Simulation summary

compound & symmetry & system & method & average volume per atom [Å3/atom] & experimental value \\
\hline
Al2Cd2Se3Te2 & P-3m1 & (0001) biaxial strain, ε = -1.5% & HSE06+D3 & 27 & - \\
B11 AuTi & P4/nmm & (110) biaxial strain, ε = -3% & PBEsol & 16 & unstrained AuTi (Pm-3m): volume = 17.23 Å³/atom (diffraction) \\
Ag4CdHgS4Se4Sn2 & P1 & at p = 1 GPa & r²SCAN & 26 & - \\
Bi2FeTa6 & P-62m & - & r2SCAN+rVV10 & 19 & - \\